Relaxed structures from a DFT study of Co on In's site in InAs (F-43m)

They can include metastable forms and reference structures, such as a clean host or a free molecule. Learned potentials proposed many of the starting structures, and made any amorphous part.

A periodic cell (As27CoIn26, charge -1, net moment 3 μB), relaxed in HSE06 with forces of up to 0.14 eV/Å left:
54
Lattice="9.1235 0 -9.1235 0 9.1235 -9.1235 9.1235 9.1235 0" pbc="T T T"
In 12.12 12.122 -18.224
In 15.233 15.24 -18.21
As 10.523 10.534 -16.848
As 16.811 16.818 -16.811
As 13.674 13.674 -16.739
In 12.122 9.168 -15.25
In 9.148 12.123 -15.25
In 15.199 12.171 -15.199
In 12.169 15.198 -15.201
In 18.214 15.241 -15.231
In 15.236 18.228 -15.235
As 10.643 7.607 -13.695
As 7.598 10.647 -13.689
As 13.683 10.632 -13.686
As 10.632 13.674 -13.694
As 16.737 13.675 -13.678
As 13.685 16.732 -13.684
In 12.167 6.099 -12.163
In 9.122 9.126 -12.171
In 12.171 12.171 -12.17
In 15.202 15.197 -12.168
In 15.247 9.171 -12.121
In 18.225 12.127 -12.119
In 9.162 15.24 -12.136
In 12.135 18.229 -12.132
As 10.649 4.561 -10.648
As 7.602 7.6 -10.645
As 13.696 7.609 -10.641
As 4.56 10.647 -10.648
As 10.643 10.644 -10.643
As 7.607 13.702 -10.64
As 13.693 13.676 -10.632
As 10.562 16.818 -10.556
As 16.842 10.541 -10.526
In 12.139 15.24 -9.152
In 9.124 6.075 -9.122
In 6.078 9.126 -9.123
In 12.171 9.126 -9.12
In 15.249 12.126 -9.142
In 9.124 12.176 -9.122
Co 9.119 18.2 -9.127
As 7.598 4.561 -7.597
As 4.554 7.607 -7.602
As 10.644 7.6 -7.602
As 7.604 10.644 -7.602
As 13.688 10.648 -7.597
As 10.642 13.7 -7.603
In 3.038 3.054 -6.083
In 6.085 6.1 -6.077
In 9.126 9.126 -6.073
As 4.563 4.569 -4.56
As 10.648 10.648 -4.556
As 7.606 7.609 -4.548
In 6.089 3.055 -3.035

A periodic cell (As27CoIn26, charge +2), relaxed in HSE06:
54
Lattice="9.1235 0 -9.1235 0 9.1235 -9.1235 9.1235 9.1235 0" pbc="T T T"
As 10.405 10.426 -16.968
As 16.858 16.925 -16.856
As 13.681 13.667 -16.735
In 9.149 6.124 -15.22
As 10.641 7.619 -13.675
As 7.609 10.635 -13.655
As 13.686 10.641 -13.685
As 10.635 13.667 -13.687
As 16.731 13.669 -13.685
As 13.682 16.692 -13.687
In 6.091 6.069 -12.154
In 12.161 12.158 -12.162
In 9.126 9.119 -12.134
As 10.64 4.573 -10.642
As 7.601 7.591 -10.645
As 13.678 7.62 -10.638
As 4.588 10.634 -10.637
As 10.643 10.648 -10.642
As 7.62 13.695 -10.629
As 13.686 13.668 -10.637
As 10.516 16.925 -10.509
As 16.957 10.442 -10.409
In 6.108 3.017 -9.072
In 3.026 6.124 -9.093
In 9.123 6.096 -9.123
In 6.111 9.12 -9.12
In 12.137 9.118 -9.125
In 9.124 12.152 -9.122
Co 9.117 18.15 -9.129
As 7.606 4.572 -7.603
As 4.572 7.62 -7.605
As 10.644 7.591 -7.602
As 7.603 10.648 -7.603
As 13.658 10.633 -7.609
As 10.628 13.692 -7.617
In 6.071 0.061 -6.066
In 9.081 3.01 -6.109
In 3.042 3.079 -6.083
In 6.072 6.095 -6.064
In 12.154 6.064 -6.093
In 3.001 9.123 -6.121
In 9.121 9.118 -6.109
In 6.085 12.159 -6.086
As 4.563 4.564 -4.56
As 7.608 7.619 -4.567
As 10.638 10.636 -4.59
In 3.055 0.062 -3.054
In 3.059 6.095 -3.051
In 0.046 3.016 -3.016
In 6.087 3.08 -3.034
In 9.107 6.125 -3.021
In 6.126 9.123 -2.997
In 3.013 3.012 -0.047
In 6.104 6.123 -0.022

A periodic cell (As27CoIn26, charge -2, net moment 2 μB), relaxed in HSE06 with forces of up to 0.15 eV/Å left:
54
Lattice="9.1235 0 -9.1235 0 9.1235 -9.1235 9.1235 9.1235 0" pbc="T T T"
In 12.123 12.113 -18.198
In 15.262 15.264 -18.179
As 16.87 16.875 -16.877
As 10.533 10.526 -16.837
As 13.684 13.68 -16.742
In 18.178 15.265 -15.266
In 15.263 18.187 -15.266
In 12.12 9.175 -15.249
In 9.172 12.113 -15.246
In 15.191 12.17 -15.191
In 12.174 15.19 -15.196
As 10.64 7.596 -13.706
As 7.593 10.641 -13.7
As 13.683 10.618 -13.686
As 10.629 13.681 -13.687
As 16.741 13.681 -13.685
As 13.685 16.736 -13.685
In 12.159 6.096 -12.157
In 9.124 9.123 -12.181
In 6.091 12.169 -12.156
In 12.178 12.17 -12.178
In 15.197 15.19 -12.172
In 15.252 9.182 -12.117
In 18.195 12.108 -12.116
In 9.194 15.264 -12.105
In 12.107 18.187 -12.105
As 4.549 10.642 -10.652
As 10.647 4.539 -10.65
As 7.604 7.596 -10.643
As 13.705 7.599 -10.643
As 10.644 10.641 -10.645
As 7.603 13.708 -10.644
As 13.685 13.68 -10.628
As 16.846 10.513 -10.522
As 10.498 16.874 -10.496
In 15.253 12.108 -9.172
In 12.107 15.264 -9.187
Co 9.135 0.062 -9.114
In 9.124 6.058 -9.122
In 6.067 9.123 -9.121
In 12.18 9.122 -9.123
In 9.124 12.184 -9.123
As 7.597 4.539 -7.598
As 4.543 7.596 -7.604
As 10.642 7.596 -7.603
As 7.603 10.642 -7.602
As 13.696 10.644 -7.596
As 10.644 13.706 -7.602
In 6.091 6.096 -6.085
In 9.123 9.123 -6.063
In 12.159 12.17 -6.086
As 4.562 4.566 -4.56
As 7.606 7.598 -4.539
As 10.651 10.644 -4.546

A periodic cell (As27CoIn26, charge -4), relaxed in HSE06 with forces of up to 0.15 eV/Å left:
54
Lattice="9.1235 0 -9.1235 0 9.1235 -9.1235 9.1235 9.1235 0" pbc="T T T"
In 12.05 12.033 -18.154
In 15.273 15.292 -18.131
As 10.341 10.346 -17.03
As 16.881 16.989 -16.905
As 13.654 13.65 -16.776
In 12.048 9.24 -15.328
In 9.213 12.033 -15.321
In 18.115 15.291 -15.297
In 15.162 12.184 -15.177
In 12.155 15.137 -15.211
In 15.226 18.172 -15.241
As 10.623 7.605 -13.74
As 13.67 10.592 -13.7
As 7.574 10.655 -13.708
As 10.589 13.651 -13.715
As 16.759 13.653 -13.673
As 13.68 16.658 -13.69
In 12.137 6.12 -12.157
In 9.113 9.124 -12.203
In 12.189 12.183 -12.211
In 15.206 15.139 -12.169
In 15.295 9.242 -12.067
In 18.145 12.035 -12.068
In 9.236 15.292 -12.092
In 12.133 18.17 -12.139
As 10.646 4.514 -10.663
As 7.599 7.584 -10.651
As 10.639 10.649 -10.659
As 4.542 10.656 -10.669
As 13.715 7.604 -10.642
As 13.698 13.652 -10.617
As 7.606 13.755 -10.637
As 10.467 16.986 -10.485
As 16.994 10.357 -10.37
In 12.079 15.289 -9.257
In 15.299 12.038 -9.224
In 9.117 6.024 -9.127
In 6.052 9.125 -9.133
In 12.182 9.124 -9.128
In 9.118 12.201 -9.129
Co 9.108 18.119 -9.139
As 7.581 4.515 -7.598
As 4.511 7.604 -7.626
As 10.635 7.584 -7.608
As 7.592 10.649 -7.603
As 13.688 10.655 -7.591
As 10.628 13.755 -7.622
In 6.09 6.121 -6.104
In 9.119 9.123 -6.057
In 12.135 12.199 -6.109
As 4.553 4.589 -4.568
As 10.658 10.652 -4.551
As 7.601 7.607 -4.524
In 6.099 3.08 -3.023

A periodic cell (As27CoIn26, charge -4), relaxed in HSE06 with forces of up to 0.13 eV/Å left:
54
Lattice="9.1235 0 -9.1235 0 9.1235 -9.1235 9.1235 9.1235 0" pbc="T T T"
In 12.117 12.135 -18.209
In 15.251 15.259 -18.202
As 16.863 16.865 -16.889
As 10.547 10.572 -16.808
As 13.689 13.689 -16.745
In 18.169 15.248 -15.281
In 15.263 18.185 -15.287
In 12.11 9.168 -15.248
In 9.153 12.139 -15.239
In 15.181 12.16 -15.198
As 10.625 7.595 -13.717
As 7.586 10.643 -13.708
As 13.683 10.613 -13.685
As 10.639 13.685 -13.688
As 16.742 13.672 -13.692
As 13.687 16.741 -13.699
In 12.134 6.087 -12.172
In 9.108 9.118 -12.191
In 12.172 12.158 -12.181
In 15.182 15.175 -12.192
In 15.25 9.176 -12.113
In 18.169 12.08 -12.122
In 9.158 15.237 -12.136
In 12.093 18.17 -12.125
As 10.626 4.532 -10.662
As 7.582 7.596 -10.659
As 13.694 7.592 -10.659
As 4.523 10.632 -10.653
As 10.636 10.638 -10.655
As 7.59 13.693 -10.652
As 13.69 13.666 -10.627
As 16.862 10.476 -10.505
As 10.501 16.828 -10.539
In 15.257 12.079 -9.186
In 12.1 15.236 -9.197
In 9.1 6.056 -9.143
Co 0.083 9.14 -9.101
In 6.05 9.116 -9.133
In 12.166 9.113 -9.14
In 9.112 12.17 -9.13
As 7.582 4.537 -7.607
As 4.519 7.597 -7.615
As 10.63 7.594 -7.614
As 7.585 10.639 -7.606
As 13.694 10.63 -7.606
As 10.64 13.693 -7.604
In 6.062 6.088 -6.102
In 12.164 6.074 -6.091
In 9.101 9.111 -6.08
In 12.146 12.146 -6.093
As 4.547 4.559 -4.565
As 10.635 10.626 -4.551
As 7.583 7.591 -4.548
In 6.063 3.031 -3.042

A periodic cell (As27CoIn26, charge -3, net moment 3 μB), relaxed in HSE06 with forces of up to 0.11 eV/Å left:
54
Lattice="9.1235 0 -9.1235 0 9.1235 -9.1235 9.1235 9.1235 0" pbc="T T T"
Co 9.181 9.16 -18.194
In 12.127 12.142 -18.215
In 15.242 15.25 -18.197
As 16.827 16.855 -16.883
As 10.555 10.584 -16.814
As 13.686 13.677 -16.739
In 12.117 9.162 -15.253
In 18.158 15.25 -15.282
In 15.242 18.189 -15.275
In 9.154 12.142 -15.243
In 15.194 12.152 -15.191
In 12.168 15.191 -15.202
As 10.622 7.594 -13.732
As 7.591 10.643 -13.715
As 13.676 10.604 -13.692
As 10.63 13.677 -13.685
As 16.735 13.665 -13.69
As 13.679 16.735 -13.691
In 12.135 6.089 -12.18
In 9.119 9.117 -12.188
In 12.176 12.152 -12.176
In 15.186 15.176 -12.183
In 15.25 9.167 -12.117
In 18.173 12.076 -12.118
In 9.174 15.248 -12.127
In 12.097 18.189 -12.125
As 10.632 4.53 -10.665
As 7.589 7.595 -10.658
As 13.689 7.575 -10.663
As 4.532 10.644 -10.654
As 10.634 10.63 -10.652
As 7.596 13.698 -10.65
As 13.679 13.663 -10.635
As 16.856 10.467 -10.508
As 10.492 16.85 -10.542
In 15.25 12.078 -9.193
In 12.093 15.249 -9.209
In 9.11 6.056 -9.137
In 6.06 9.117 -9.127
In 12.173 9.107 -9.133
In 9.122 12.17 -9.124
As 7.582 4.532 -7.613
As 4.517 7.595 -7.623
As 10.633 7.58 -7.612
As 7.594 10.63 -7.61
As 13.683 10.635 -7.607
As 10.631 13.711 -7.616
In 6.068 6.091 -6.108
In 9.113 9.107 -6.07
In 12.14 12.167 -6.104
As 4.553 4.559 -4.57
As 7.583 7.576 -4.553
As 10.639 10.634 -4.56
In 6.082 3.041 -3.042

A periodic cell (As27CoIn26, charge +2, net moment 2 μB), relaxed in HSE06:
54
Lattice="9.1235 0 -9.1235 0 9.1235 -9.1235 9.1235 9.1235 0" pbc="T T T"
In 12.133 12.123 -18.223
As 10.541 10.506 -16.832
As 16.798 16.827 -16.807
As 13.681 13.666 -16.739
In 9.109 6.141 -15.225
In 6.099 9.125 -15.216
In 12.135 9.177 -15.234
In 9.153 12.121 -15.239
In 15.208 12.182 -15.208
In 12.167 15.202 -15.203
As 10.649 7.604 -13.684
As 7.6 10.64 -13.683
As 13.684 10.634 -13.684
As 10.629 13.667 -13.687
As 16.743 13.665 -13.68
As 13.686 16.715 -13.682
In 12.159 6.093 -12.158
In 9.119 9.135 -12.161
In 12.161 12.182 -12.163
In 15.207 15.199 -12.162
In 15.228 9.17 -12.142
As 10.643 4.53 -10.636
As 7.603 7.581 -10.645
As 13.686 7.6 -10.648
As 4.566 10.639 -10.646
As 10.64 10.641 -10.641
As 7.605 13.71 -10.64
As 13.688 13.664 -10.627
As 10.563 16.828 -10.571
As 16.824 10.507 -10.548
In 3.02 6.142 -9.13
In 9.124 6.076 -9.124
In 15.226 6.139 -9.102
In 6.088 9.134 -9.128
In 12.158 9.132 -9.123
In 15.239 12.126 -9.121
In 9.12 12.195 -9.126
Co 9.121 18.22 -9.123
As 7.613 4.53 -7.601
As 4.563 7.606 -7.596
As 10.645 7.579 -7.601
As 7.604 10.641 -7.605
As 13.677 10.633 -7.598
As 10.636 13.707 -7.608
In 3.036 3.071 -6.086
In 6.09 6.093 -6.087
In 9.125 9.132 -6.087
As 4.562 4.564 -4.561
As 7.598 7.6 -4.559
As 10.648 10.636 -4.569
In 3.03 0.004 -3.024
In 6.091 3.07 -3.033
In 9.145 6.138 -3.021
In 9.119 12.125 -3.007

A periodic cell (As27CoIn26, charge +1, net moment 1 μB), relaxed in DD-RSH-CAM:
54
Lattice="9.1235 0 -9.1235 0 9.1235 -9.1235 9.1235 9.1235 0" pbc="T T T"
As 10.564 10.544 -16.816
As 16.774 16.785 -16.778
As 13.684 13.666 -16.741
In 9.11 6.121 -15.219
In 6.101 9.118 -15.216
In 12.14 9.168 -15.238
In 9.154 12.123 -15.238
In 12.169 15.195 -15.208
As 10.655 7.604 -13.693
As 7.608 10.64 -13.687
As 13.687 10.631 -13.688
As 10.634 13.667 -13.692
As 16.742 13.666 -13.683
As 13.689 16.712 -13.687
In 6.09 6.072 -12.162
In 12.168 6.091 -12.164
In 3.037 9.119 -12.151
In 9.127 9.123 -12.168
In 12.166 12.169 -12.166
In 9.151 15.241 -12.153
In 15.234 9.165 -12.142
As 13.692 7.604 -10.651
As 10.653 4.537 -10.646
As 7.612 7.586 -10.644
As 4.57 10.639 -10.646
As 10.643 10.641 -10.645
As 16.805 10.552 -10.571
As 7.607 13.702 -10.645
As 13.693 13.665 -10.634
As 10.601 16.785 -10.601
In 3.033 6.121 -9.137
In 9.13 6.063 -9.125
In 15.223 6.118 -9.105
In 6.09 9.123 -9.127
In 12.164 9.122 -9.127
In 3.018 12.125 -9.105
In 15.239 12.129 -9.13
In 9.126 12.183 -9.128
Co 9.123 18.203 -9.128
As 7.61 4.538 -7.6
As 4.564 7.605 -7.598
As 10.645 7.585 -7.606
As 7.609 10.642 -7.608
As 13.684 10.634 -7.605
As 10.644 13.701 -7.608
In 3.042 3.058 -6.086
In 6.092 6.09 -6.085
In 9.128 9.123 -6.086
In 6.088 12.169 -6.086
As 4.566 4.563 -4.564
As 7.603 7.603 -4.558
As 10.649 10.636 -4.568
In 6.094 3.058 -3.039
In 9.117 12.128 -3.012

A periodic cell (As27CoIn26, net moment 2 μB), relaxed in DD-RSH-CAM:
54
Lattice="9.1235 0 -9.1235 0 9.1235 -9.1235 9.1235 9.1235 0" pbc="T T T"
In 12.125 12.14 -18.213
In 15.228 15.235 -18.216
As 10.555 10.557 -16.816
As 16.781 16.776 -16.779
As 13.68 13.674 -16.738
In 6.11 9.119 -15.23
In 12.128 9.175 -15.242
In 9.159 12.141 -15.245
In 15.196 12.174 -15.196
In 12.168 15.205 -15.202
In 18.219 15.236 -15.224
As 10.649 7.602 -13.699
As 7.608 10.646 -13.693
As 13.683 10.622 -13.687
As 10.633 13.674 -13.689
As 16.735 13.677 -13.682
As 13.684 16.733 -13.686
In 12.165 6.101 -12.16
In 9.128 9.127 -12.173
In 6.089 12.175 -12.159
In 12.175 12.173 -12.174
In 15.201 15.207 -12.167
In 15.241 9.178 -12.129
In 18.214 12.145 -12.126
In 9.156 15.235 -12.142
In 12.139 18.242 -12.136
As 10.648 4.55 -10.647
As 7.603 7.599 -10.644
As 13.702 7.603 -10.647
As 4.554 10.646 -10.639
As 10.648 10.643 -10.648
As 16.81 10.565 -10.558
As 7.606 13.693 -10.642
As 13.688 13.676 -10.633
As 10.592 16.776 -10.587
In 15.243 12.144 -9.153
In 9.124 6.076 -9.122
In 6.074 9.127 -9.118
In 12.175 9.128 -9.126
In 9.125 12.173 -9.121
In 12.145 15.236 -9.148
Co 9.118 18.207 -9.127
As 7.599 4.55 -7.598
As 4.548 7.602 -7.596
As 10.644 7.6 -7.602
As 7.598 10.643 -7.598
As 13.694 10.646 -7.605
As 10.644 13.691 -7.602
In 3.039 3.051 -6.082
In 6.087 6.101 -6.08
In 9.12 9.127 -6.071
As 4.563 4.562 -4.56
As 10.64 10.646 -4.551
As 7.6 7.604 -4.543

A periodic cell (As27CoIn26, charge -1, net moment 3 μB), relaxed in DD-RSH-CAM:
54
Lattice="9.1235 0 -9.1235 0 9.1235 -9.1235 9.1235 9.1235 0" pbc="T T T"
In 12.126 12.131 -18.216
In 15.228 15.234 -18.207
As 10.556 10.567 -16.815
As 16.778 16.787 -16.777
As 13.679 13.674 -16.741
In 12.127 9.172 -15.244
In 9.156 12.131 -15.244
In 15.196 12.171 -15.195
In 12.17 15.192 -15.2
In 18.21 15.234 -15.226
In 15.229 18.222 -15.227
As 10.645 7.607 -13.702
As 13.683 10.626 -13.686
As 7.601 10.651 -13.696
As 10.628 13.675 -13.69
As 16.739 13.676 -13.68
As 13.684 16.729 -13.686
In 12.163 6.101 -12.159
In 9.124 9.126 -12.175
In 6.09 12.173 -12.158
In 12.174 12.171 -12.174
In 15.201 15.194 -12.168
In 15.242 9.174 -12.126
In 18.217 12.134 -12.126
In 9.165 15.234 -12.14
In 12.144 18.222 -12.139
As 10.649 4.554 -10.648
As 7.602 7.6 -10.646
As 13.702 7.608 -10.644
As 10.646 10.647 -10.646
As 16.809 10.575 -10.558
As 4.553 10.651 -10.646
As 7.604 13.704 -10.642
As 13.689 13.675 -10.63
As 10.595 16.788 -10.589
In 15.243 12.134 -9.15
In 12.145 15.234 -9.158
In 9.124 6.071 -9.122
In 6.073 9.126 -9.123
In 12.175 9.127 -9.122
In 9.125 12.178 -9.122
Co 9.119 18.203 -9.127
As 7.599 4.554 -7.596
As 4.546 7.607 -7.6
As 10.645 7.6 -7.6
As 7.601 10.647 -7.6
As 13.694 10.65 -7.599
As 10.644 13.704 -7.602
In 3.038 3.05 -6.083
In 6.088 6.101 -6.082
In 9.125 9.127 -6.069
As 4.563 4.572 -4.56
As 7.603 7.608 -4.541
As 10.647 10.65 -4.549

A periodic cell (As27CoIn26, charge +2), relaxed in DD-RSH-CAM:
54
Lattice="9.1235 0 -9.1235 0 9.1235 -9.1235 9.1235 9.1235 0" pbc="T T T"
Co 18.208 18.196 -18.202
As 10.562 10.451 -16.834
As 16.76 16.848 -16.782
As 13.671 13.647 -16.736
In 9.093 6.144 -15.215
In 12.162 9.146 -15.203
In 9.164 12.111 -15.244
In 12.162 15.195 -15.209
As 10.644 7.591 -13.674
As 7.603 10.647 -13.677
As 13.685 10.644 -13.673
As 16.739 13.646 -13.665
As 10.624 13.681 -13.664
As 13.675 16.687 -13.665
In 12.149 6.072 -12.157
In 9.123 9.14 -12.162
In 15.206 9.128 -12.164
In 12.168 12.194 -12.154
In 15.21 15.186 -12.151
As 13.667 7.582 -10.65
As 4.591 10.649 -10.659
As 10.639 4.51 -10.636
As 7.609 7.58 -10.647
As 16.847 10.423 -10.563
As 10.638 10.645 -10.641
As 7.612 13.729 -10.632
As 13.677 13.672 -10.6
As 10.539 16.947 -10.562
In 9.129 6.076 -9.13
In 15.209 6.134 -9.098
In 2.996 6.187 -9.13
In 6.098 9.141 -9.136
In 12.16 9.138 -9.129
In 3.015 12.103 -9.116
In 15.264 12.098 -9.125
In 9.124 12.2 -9.13
As 7.626 4.519 -7.61
As 4.581 7.611 -7.601
As 10.648 7.579 -7.611
As 7.612 10.643 -7.615
As 13.67 10.639 -7.599
As 10.622 13.73 -7.615
In 6.059 0.019 -6.054
In 3.038 3.104 -6.111
In 6.093 6.081 -6.097
In 9.135 9.14 -6.101
In 6.092 12.179 -6.087
As 4.567 4.567 -4.568
As 7.602 7.604 -4.589
As 10.663 10.649 -4.601
In 3.05 0.041 -3.052
In 6.108 3.096 -3.037
In 9.139 6.178 -3.01
In 9.134 12.097 -3.013

A periodic cell (As27CoIn26, charge -2, net moment 2 μB), relaxed in DD-RSH-CAM:
54
Lattice="9.1235 0 -9.1235 0 9.1235 -9.1235 9.1235 9.1235 0" pbc="T T T"
In 12.139 12.137 -18.209
In 15.229 15.235 -18.208
As 10.557 10.572 -16.815
As 16.785 16.803 -16.787
As 13.687 13.678 -16.733
In 12.13 9.169 -15.241
In 9.163 12.137 -15.232
In 15.193 12.158 -15.198
In 12.17 15.192 -15.199
In 18.207 15.238 -15.231
In 15.23 18.23 -15.231
As 10.645 7.6 -13.705
As 7.604 10.647 -13.691
As 13.686 10.623 -13.684
As 10.637 13.678 -13.682
As 16.732 13.678 -13.687
As 13.683 16.741 -13.687
In 12.164 6.098 -12.158
In 9.129 9.121 -12.17
In 6.095 12.175 -12.152
In 12.171 12.157 -12.177
In 15.197 15.196 -12.174
In 15.241 9.168 -12.127
In 18.213 12.14 -12.135
In 9.163 15.236 -12.138
In 12.141 18.23 -12.138
As 10.65 4.548 -10.647
As 7.6 7.593 -10.646
As 13.707 7.6 -10.645
As 4.558 10.647 -10.642
As 10.645 10.642 -10.642
As 16.812 10.581 -10.556
As 7.608 13.711 -10.638
As 13.683 13.678 -10.638
As 10.586 16.804 -10.581
In 15.234 12.139 -9.155
In 12.141 15.237 -9.162
In 9.127 6.071 -9.119
In 6.078 9.121 -9.116
In 12.172 9.118 -9.128
In 9.121 12.171 -9.125
Co 9.122 18.228 -9.125
As 7.599 4.548 -7.595
As 4.543 7.599 -7.599
As 10.649 7.596 -7.598
As 7.605 10.642 -7.6
As 13.689 10.65 -7.603
As 10.639 13.71 -7.608
In 6.09 6.098 -6.08
In 9.12 9.117 -6.073
In 12.155 12.175 -6.09
As 4.563 4.565 -4.56
As 10.643 10.649 -4.555
As 7.602 7.602 -4.536

A periodic cell (As27CoIn26, charge -4), relaxed in DD-RSH-CAM:
54
Lattice="9.1235 0 -9.1235 0 9.1235 -9.1235 9.1235 9.1235 0" pbc="T T T"
In 12.093 12.084 -18.195
In 15.228 15.262 -18.163
As 10.438 10.476 -16.933
As 13.674 13.638 -16.754
As 16.746 16.902 -16.787
In 12.073 9.191 -15.301
In 9.174 12.084 -15.279
In 18.128 15.273 -15.274
In 15.171 12.13 -15.191
In 12.155 15.138 -15.212
As 10.613 7.595 -13.726
As 13.68 10.563 -13.689
As 7.583 10.66 -13.685
As 10.609 13.643 -13.695
As 16.743 13.649 -13.696
As 13.675 16.704 -13.703
In 12.151 6.112 -12.169
In 9.114 9.119 -12.174
In 12.169 12.128 -12.207
In 15.185 15.144 -12.194
In 15.285 9.191 -12.073
In 18.168 12.082 -12.106
In 6.115 12.22 -12.13
In 9.206 15.264 -12.13
As 10.645 4.534 -10.667
As 7.582 7.562 -10.664
As 4.565 10.659 -10.66
As 13.699 7.598 -10.638
As 10.637 10.637 -10.646
As 13.683 13.64 -10.643
As 7.621 13.761 -10.62
As 10.615 16.88 -10.618
As 16.914 10.492 -10.439
In 15.254 12.087 -9.188
In 12.123 15.254 -9.235
In 9.12 6.049 -9.126
In 6.078 9.12 -9.128
In 12.161 9.115 -9.124
In 9.116 12.182 -9.13
Co 9.126 18.038 -9.143
As 7.578 4.539 -7.596
As 4.531 7.592 -7.627
As 10.644 7.569 -7.598
As 7.603 10.637 -7.604
As 13.662 10.676 -7.6
As 10.614 13.772 -7.634
In 6.083 6.114 -6.08
In 9.123 9.116 -6.077
In 15.179 9.12 -6.087
In 12.109 12.22 -6.125
As 4.551 4.566 -4.567
As 10.644 10.673 -4.568
As 7.61 7.604 -4.532
In 12.171 9.115 -3.068

A periodic cell (As27CoIn26, charge -4, net moment 2 μB), relaxed in DD-RSH-CAM:
54
Lattice="9.1235 0 -9.1235 0 9.1235 -9.1235 9.1235 9.1235 0" pbc="T T T"
In 12.128 12.117 -18.225
In 15.207 15.234 -18.218
As 10.573 10.557 -16.799
As 16.776 16.813 -16.807
As 13.684 13.665 -16.739
In 12.128 9.134 -15.245
In 9.147 12.116 -15.242
In 18.189 15.236 -15.246
As 10.63 7.596 -13.704
As 7.593 10.646 -13.691
As 13.682 10.595 -13.689
As 10.631 13.667 -13.687
As 16.726 13.662 -13.703
As 13.673 16.712 -13.697
In 12.14 6.088 -12.163
In 9.11 9.114 -12.176
In 12.16 12.134 -12.196
In 9.155 15.234 -12.155
In 15.191 15.169 -12.182
In 12.141 18.229 -12.153
In 15.227 9.136 -12.138
In 18.203 12.117 -12.144
As 10.64 4.522 -10.65
As 7.593 7.579 -10.652
As 4.559 10.646 -10.65
As 13.68 7.602 -10.645
As 10.63 10.645 -10.648
As 16.79 10.554 -10.575
As 7.601 13.72 -10.643
As 13.669 13.661 -10.649
As 10.571 16.811 -10.587
In 15.224 12.12 -9.163
In 12.134 15.232 -9.178
In 9.112 6.047 -9.133
In 6.075 9.115 -9.131
In 12.15 9.121 -9.133
In 9.111 12.179 -9.135
Co 9.12 18.234 -9.129
As 7.595 4.523 -7.603
As 4.549 7.594 -7.612
As 10.634 7.589 -7.61
As 7.603 10.645 -7.612
As 13.676 10.648 -7.605
As 10.635 13.714 -7.613
In 12.147 6.047 -6.099
In 6.087 6.088 -6.096
In 9.115 9.12 -6.089
In 15.214 9.107 -6.11
In 6.054 12.135 -6.084
In 12.147 12.189 -6.096
As 4.557 4.577 -4.562
As 7.603 7.603 -4.557
As 10.643 10.647 -4.564
In 6.085 3.065 -3.038

A periodic cell (As27CoIn26, charge -3, net moment 3 μB), relaxed in DD-RSH-CAM:
54
Lattice="9.1235 0 -9.1235 0 9.1235 -9.1235 9.1235 9.1235 0" pbc="T T T"
In 12.123 12.127 -18.228
In 15.221 15.232 -18.219
As 10.565 10.568 -16.806
As 16.784 16.801 -16.801
As 13.675 13.675 -16.746
In 12.125 9.149 -15.245
In 9.144 12.127 -15.246
In 15.186 12.16 -15.209
In 12.157 15.188 -15.212
In 18.198 15.226 -15.246
In 15.225 18.215 -15.239
As 10.631 7.597 -13.705
As 7.596 10.643 -13.696
As 13.678 10.625 -13.692
As 10.623 13.677 -13.694
As 16.736 13.668 -13.691
As 13.679 16.731 -13.69
In 12.147 6.08 -12.174
In 9.11 9.112 -12.181
In 12.159 12.16 -12.184
In 15.187 15.174 -12.182
In 15.224 9.147 -12.144
In 18.204 12.113 -12.143
In 9.152 15.234 -12.145
In 12.131 18.215 -12.144
As 10.638 4.54 -10.657
As 7.589 7.587 -10.657
As 4.552 10.643 -10.651
As 10.634 10.643 -10.653
As 13.683 7.596 -10.647
As 16.795 10.552 -10.571
As 7.6 13.702 -10.646
As 13.678 13.668 -10.633
As 10.572 16.801 -10.581
In 15.226 12.114 -9.162
In 12.125 15.226 -9.168
In 9.107 6.057 -9.139
In 6.067 9.113 -9.135
In 12.155 9.119 -9.133
In 9.115 12.171 -9.131
Co 9.12 18.238 -9.125
As 7.59 4.54 -7.607
As 4.544 7.597 -7.613
As 10.635 7.587 -7.612
As 7.594 10.643 -7.611
As 13.683 10.633 -7.605
As 10.638 13.695 -7.607
In 6.075 6.082 -6.096
In 9.114 9.118 -6.09
In 12.15 12.16 -6.095
As 4.557 4.557 -4.566
As 7.601 7.597 -4.56
As 10.641 10.633 -4.561
In 6.081 3.044 -3.042

A periodic cell (As27CoIn26, charge +2, net moment 2 μB), relaxed in DD-RSH-CAM:
54
Lattice="9.1235 0 -9.1235 0 9.1235 -9.1235 9.1235 9.1235 0" pbc="T T T"
In 12.138 12.138 -18.228
As 10.563 10.55 -16.81
As 16.768 16.78 -16.772
As 13.679 13.665 -16.734
In 9.105 6.123 -15.215
In 6.093 9.117 -15.21
In 12.137 9.175 -15.235
In 9.146 12.137 -15.235
In 15.208 12.178 -15.208
As 10.648 7.603 -13.688
As 7.596 10.641 -13.685
As 13.682 10.631 -13.685
As 10.634 13.665 -13.689
As 16.734 13.665 -13.68
As 13.685 16.705 -13.684
In 6.087 6.081 -12.159
In 12.163 6.102 -12.162
In 3.036 9.118 -12.152
In 9.117 9.137 -12.168
In 12.161 12.178 -12.161
In 15.23 9.173 -12.139
In 18.238 12.14 -12.135
As 4.564 10.641 -10.651
As 10.649 4.542 -10.644
As 7.606 7.588 -10.641
As 13.687 7.601 -10.645
As 10.637 10.635 -10.639
As 16.798 10.559 -10.57
As 7.603 13.699 -10.642
As 13.69 13.665 -10.634
As 10.6 16.781 -10.6
In 6.11 3.017 -9.127
In 3.031 6.124 -9.136
In 9.125 6.078 -9.123
In 15.217 6.122 -9.1
In 6.082 9.138 -9.129
In 12.165 9.137 -9.119
In 9.122 12.193 -9.124
Co 9.12 18.212 -9.125
As 7.604 4.543 -7.598
As 4.563 7.603 -7.598
As 10.642 7.586 -7.603
As 7.608 10.635 -7.607
As 13.681 10.636 -7.594
As 10.641 13.697 -7.604
In 3.041 3.069 -6.08
In 6.088 6.101 -6.082
In 12.164 6.082 -6.082
In 9.129 9.137 -6.08
As 4.562 4.566 -4.561
As 7.601 7.602 -4.556
As 10.652 10.637 -4.563
In 6.087 3.07 -3.039
In 9.147 6.122 -3.027
